First-principles data

Calculations on monoclinic AgCsO<sub>3</sub>Sn<sub>2</sub> in C2 with HSE06 yield a calculated lowest direct band-gap energy E<sub>dir</sub> of 1.928 eV.
Calculations on monoclinic BaCl<sub>3</sub>S<sub>3</sub>Sr<sub>2</sub>Tl<sub>3</sub> in Cm (-2% biaxial strain in the (001) plane) with M06-2X yield a calculated bandgap energy of 5.47 eV.
Calculations on trigonal Au<sub>2</sub>CuPt<sub>3</sub> in P-3m1 with MACE-MPA-0 (machine-learned potential) yield a G<sub>Hill</sub> of 49.06 GPa, a Young's modulus E in the Hill approximation of 136.1 GPa, an elastic constant C<sub>11</sub> of 315.2 GPa, an elastic constant C<sub>12</sub> of 173.2 GPa, an elastic constant C<sub>13</sub> of 142.7 GPa and an elastic constant C<sub>33</sub> of 270.8 GPa.
Calculations on orthorhombic BaBrIO<sub>4</sub> in Aea2 with AM05 yield an average ε<sub>∞</sub> of 3.741 and a mean long-wavelength refractive index of 1.934.
With PBEsol, we obtain for rhombohedral Bi<sub>3</sub>Ga<sub>3</sub>In<sub>2</sub>P<sub>2</sub> in R3m a ΔH<sub>f</sub> of 0.01 eV per atom.
Calculations on rhombohedral InSbSe<sub>3</sub> in R3c with HSE12s yield a calculated bandgap energy of 1.47 eV. When InSbSe3 (α, orthorhombic) is measured, the band gap is 1.1 eV.
Calculations on monoclinic AuCl<sub>2</sub>IKRb<sub>3</sub> in Pm with PBEsol yield a directionally averaged hole effective mass (harmonic mean) of 1.790 m₀, a G<sub>Hill</sub> of 6.78 GPa, a Young's modulus E in the Hill approximation of 17.47 GPa, a largest normal-mode wavenumber at the simulation cell's Brillouin-zone center of 128.0 cm⁻¹, an excess enthalpy over a mechanical mixture of P2/m Rb<sub>4</sub>AuICl<sub>2</sub> and P2/m K<sub>4</sub>AuICl<sub>2</sub> of 1.035 meV per atom and a Poisson's ratio (Hill) of 0.288.
Calculations on TiW in Cmmm with SCAN yield a near-Fermi-level density of states (DOS, window half-width ≈ 0.2 eV) of 1.298 states/eV per atom and an average electron speed at the Fermi level of 4.298 10⁵ m/s.
Calculations on LiBeSb in P63mc with PBEsol+D3 yield a calculated lowest direct band-gap energy E<sub>dir</sub> of 1.373 eV.
With HISS, we obtain for NbTaMo4 in Cmmm a mean atomic volume of 16.1 A^3/atom.
With HSE06, we obtain for trigonal HfS<sub>3</sub>SeZr in P3m1 a calculated bandgap energy of 1.26 eV.
Calculations on cubic RuTa<sub>2</sub>Ti in F-43m (at 9 GPa) with PBEsol yield a softest optical mode frequency at q = 0 (negative if unstable) of 179.0 cm⁻¹.
With HSE06, we obtain for cubic Au<sub>2</sub>Mo in Fd-3m (remark: doubtful: it includes the strain energy of another functional's geometry) a ΔH<sub>f</sub> of 0.86 eV per atom.
With PET-MAD-S 1.6 (machine-learned potential), we obtain for tetragonal Au<sub>3</sub>Nb in P4/mmm (remark: without LO-TO splitting) a highest Γ-point phonon frequency of 190 cm⁻¹.
Calculations on orthorhombic AlAs<sub>3</sub>Ga<sub>3</sub>P in Pmm2 (+1.5% biaxial strain in the (001) plane) with r2SCAN yield a strain energy E<sub>s</sub> of 3.893 meV per atom and an average of the two in-plane principal stresses (tension taken as positive) of 1.843 GPa.
With PBEsol, we obtain for tetragonal GeMg<sub>4</sub>Se<sub>5</sub> in I4/m (+1% biaxial strain in the (001) plane) a strain energy E<sub>s</sub> of 1.881 meV per atom and an average of the two in-plane principal stresses (tension taken as positive) of 1.427 GPa.
With mBEEF, we obtain for cubic Cu<sub>2</sub>GaMg in Fm-3m a near-Fermi-level density of states (DOS, window half-width ≈ 0.2 eV) of 0.199 states/eV per atom and an average electron speed at the Fermi level of 12.88 10⁵ m/s.
With LDA, we obtain for orthorhombic GaNO<sub>2</sub>Zn<sub>2</sub> in Cmc2<sub>1</sub> (remark: doubtful: it includes the strain energy of another functional's geometry) a ΔH<sub>f</sub> of -1.40 eV per atom.
With HSE06, we obtain for C15 TiCo2 in Fd-3m (+2% biaxial strain in the (110) plane) a near-Fermi-level density of states (DOS, window half-width ≈ 0.2 eV) of 0.857 states/eV per atom, a strain energy E<sub>s</sub> of 5.877 meV per atom and an average of the two in-plane principal stresses (tension taken as positive) of 5.635 GPa.
With HSE12s, we obtain for tetragonal AgAuCaPd in I-4m2 a calculated bandgap energy of 0.00 eV.
With SevenNet-l3i5 (machine-learned potential), we obtain for monoclinic O<sub>2</sub>STi<sub>2</sub> in C2 a largest normal-mode wavenumber at the simulation cell's Brillouin-zone center of 492.3 cm⁻¹.
With evGW0@PBEsol, we obtain for delafossite copper gallium oxide (-0.5% biaxial strain in the (10-10) plane) a calculated lowest direct band-gap energy E<sub>dir</sub> of 3.618 eV. As measured, unstrained CuGaO2 (Pna21) has a band gap of 1.47 eV (powder, diffuse reflectance absorption edge).
With PET-OMAD-S (machine-learned potential), we obtain for tetragonal AlAs<sub>5</sub>Ga<sub>2</sub>Tl<sub>2</sub> in I-4m2 a bulk modulus K of 56 GPa.
With HSE06, we obtain for La2AgCu in Fm-3m a bulk modulus K of 51 GPa.